First-principles data

1. orthorhombic TaNbN₂ (#44), 1 + 1 superlattice: DFT-PBE formation energy per atom -1.1 eV atom⁻¹
2. tetragonal Pt₂CuAl (#123): DFT (LDA) formation energy per atom -0.7 eV atom⁻¹
3. monoclinic HfSTe (#12): r²SCAN+D3(BJ) formation energy per atom -1.4 eV atom⁻¹
4. orthorhombic PtSi: DFT-PBE (remark: doubtful: it includes the strain energy of another functional's geometry) formation energy per atom -0.7 eV atom⁻¹; vs experiment: formation enthalpy -120 kJ/mol (298.15 K)
5. monoclinic Pt₂NiPdGe₂Si₂ (#6), 1 + 1 superlattice: MACE-MPA-0 (machine-learned potential) formation energy per atom -0.5 eV atom⁻¹
6. orthorhombic La₃Lu (#44): MACE-MPA-0 (machine-learned potential) formation energy per atom 0.0 eV atom⁻¹
7. FeBr₂, two-dimensional crystal: r²SCAN+rVV10 formation energy per atom -0.8 eV atom⁻¹
8. trigonal CdHgZn₂S₂Se₂ (#156), 3 + 3 superlattice: DFT (LDA) (remark: doubtful: it includes the strain energy of another functional's geometry) formation energy per atom -0.6 eV atom⁻¹
9. hexagonal BaLaAl₄ (#191): PET-OMAD-S (machine-learned potential) formation energy per atom -0.3 eV atom⁻¹
10. CaZrIr4 (F-43m), 1 + 1 superlattice: DFT-PBEsol formation energy per atom -0.6 eV atom⁻¹
11. orthorhombic FeCo₃ (#25): DFT-PBE formation energy per atom 0.0 eV atom⁻¹
12. tetragonal HfVO₄ (#119): DFT-r2SCAN (remark: doubtful: it includes the strain energy of another functional's geometry) formation energy per atom -3.2 eV atom⁻¹
13. CsLuScCAs (P4mm), 2 + 2 superlattice: PET-OMAD-S (machine-learned potential) formation energy per atom -0.4 eV atom⁻¹
14. orthorhombic InAl₂N₂Sb (#44): MACE-MPA-0 (machine-learned potential) formation energy per atom -0.6 eV atom⁻¹
15. trigonal In₃GaTe₂SeS (#156), 1 + 1 superlattice: r²SCAN+D3(BJ) formation energy per atom -0.5 eV atom⁻¹
16. NiWNb2Mo4 (P4/mmm), 1 + 1 superlattice: DFT-PBE formation energy per atom 0.1 eV atom⁻¹
17. tetragonal BaSrW₂O₆ (#123): DFT-PBEsol formation energy per atom -2.5 eV atom⁻¹
18. ZnCdO2 (Cm): DFT-PBE formation energy per atom -1.2 eV atom⁻¹
19. orthorhombic ZrTiMo₂N₄ (#25), 1 + 1 superlattice: DFT-PBE (remark: doubtful: it includes the strain energy of another functional's geometry) formation energy per atom -0.9 eV atom⁻¹
20. hexagonal MoN (#194): PET-OMat-S (machine-learned potential) formation energy per atom -0.5 eV atom⁻¹; vs experiment: MoN (phase not stated): formation enthalpy -70 kJ/mol
21. tetragonal Ba₂Sr₂TeSe₃ (#99), 2 + 2 superlattice: DFT-PBE formation energy per atom -1.9 eV atom⁻¹
22. TiSe₂, two-dimensional crystal: DFT (LDA) (remark: doubtful: it includes the strain energy of another functional's geometry) formation energy per atom -1.1 eV atom⁻¹
23. Pd4BiAs2PBr4 (P1), 1 + 1 superlattice: DFT-r2SCAN (remark: doubtful: it includes the strain energy of another functional's geometry) formation energy per atom -0.3 eV atom⁻¹
24. orthorhombic Ca₂Mg₂As₂IBr (#25), 1 + 1 superlattice: PET-OMat-S (machine-learned potential) formation energy per atom -1.0 eV atom⁻¹
25. tetragonal SrLaPd₄Ge₄ (#123), 1 + 1 superlattice: DFT-PBE formation energy per atom -0.8 eV atom⁻¹
26. orthorhombic Li₂VS₂ (#42): SCAN (remark: doubtful: it includes the strain energy of another functional's geometry) formation energy per atom -1.1 eV atom⁻¹
27. hexagonal MnNiGe (P63/mmc): optB86b-vdW formation energy per atom -0.2 eV atom⁻¹
28. monoclinic Pt₂NiPdGe₄ (#6), 2 + 2 superlattice: DFT-PBEsol (remark: doubtful: it includes the strain energy of another functional's geometry) formation energy per atom -0.5 eV atom⁻¹
29. monoclinic HfZrCl₈ (#3), 1 + 1 superlattice: MACE-MPA-0+D3(BJ) (machine-learned potential) formation energy per atom -2.0 eV atom⁻¹
30. tetragonal Zr₂SnSiO₈ (#119): MACE-MPA-0 (machine-learned potential) formation energy per atom -2.8 eV atom⁻¹
31. tetragonal SnSe₂ (#122): LAK (remark: doubtful: it includes the strain energy of another functional's geometry) formation energy per atom -0.4 eV atom⁻¹; vs experiment: SnSe2 (P-3m1): formation enthalpy -124.7 kJ/mol (298 K)
32. orthorhombic FeNiB₂ (#38): SCAN (remark: doubtful: it includes the strain energy of another functional's geometry) formation energy per atom -0.3 eV atom⁻¹